formula, space group, system, theory, mean atomic volume [Å³/atom], measured
Lu4AsTe3, "Cmmm, #65", -, r2SCAN meta-GGA, 26, -
Al5NiMn4, "P4/mmm, #123", -, PET-OMat-S (machine-learned potential), 13, -
Pt7Rh, "Fm-3m, #225", -, GAM, 16, -
Pb4Cd2TeSSe4, C2, -, PET-OMAD-S (machine-learned potential), 27, -
ordered Sn0.5Ge0.5Se, "P-1, #2", -, DFT (PBEsol), 24, -
Bi4Au3AgO8, "R-3m, #166", -, DFT (PBEsol), 18, -
CSi5, R32, +0.5% biaxial strain in the (0001) plane, DFT (PBEsol), 16, -
Sn7Si2C3, "P3m1, #156", -, r2SCAN meta-GGA, 21, -
C18Br6, "Fdd2, #43", -, rVV10, 19, "volume = 19.28 Å³/atom (150 K, diffraction)"
TaO, "I-4m2, #119", -, MACE-MPA-0 (machine-learned potential), 13, TaO (Fm-3m): volume = 10.50 Å³/atom (diffraction)
Ga2Ni2PtIrTi2, "P-4m2, #115", -, SOGGA, 13, -
Lu2CCl2, R-3m, at 3 GPa, r²SCAN+D3(BJ), 19, -
BiSnAg2In, "C2/m, #12", -, HISS, 25, -
TiSn2S2Te2Se2, C2/m, -3% biaxial strain in the (100) plane, rev-vdW-DF2, 25, -
NbSi2O6, "P-31m, #162", uniaxial strain ∥ [0001]: +0.75%, r2SCAN meta-GGA, 9, -
GaNb4C2, "R-3m, #166", uniaxial strain ∥ [11-20]: +2%, DFT (PBEsol), 14, -
Mo4TaTi, "Cmmm, #65", -, PET-OMat-S (machine-learned potential), 16, -
ordered SnCdSe0.5Te1.5, "I4/mmm, #139", -, PET-OMAD-S (machine-learned potential), 28, -
Pt5Co, "Amm2, #38", -, DFT (PBEsol), 15, -
thortveitite-type Sc2Ge2O7, C2/m, at 3 GPa, BEEF-vdW, 13, -
SbS2H, "R3m, #160", -, DFT-LDA, 15, -
CuNiCo2, "P4mm, #99", -, PET-OMat-S (machine-learned potential), 11, -
Ir9Pt, P-6m2, -, DFT (PBEsol), 14, -
MgZn5Se2Te4, P3m1, -, PET-OMat-S (machine-learned potential), 28, -
Nb2VCr2N5, "P-1, #2", C2/m configuration, r2SCAN meta-GGA, 10, -
ordered Cd0.25Hg0.25Zn0.5Te, "Pm, #6", -, r2SCAN meta-GGA, 32, -
ordered CsK0.5Rb0.5Te3, "Cm, #8", -, DFT (PBEsol), 40, -
Ca2N2S, C2/c, at 2 GPa, r2SCAN meta-GGA, 17, -
wakefieldite (VYO4), -, -1% isotropic strain within the (100) plane, HSE06 hybrid DFT, 13, unstrained VYO4 (I41/amd): volume = 13.28 Å³/atom (diffraction)
CaSe2O5, C2/c, -, DFT (PBEsol), 16, CaSe2O5 (Pbca): volume = 14.98 Å³/atom (diffraction)
RhMnHf2, "P4/mmm, #123", -, DFT-LDA, 16, -
ordered TaW0.8Mo0.2, "P4/mmm, #123", uniaxial strain ∥ [110]: -3%, DFT (PBEsol), 16, -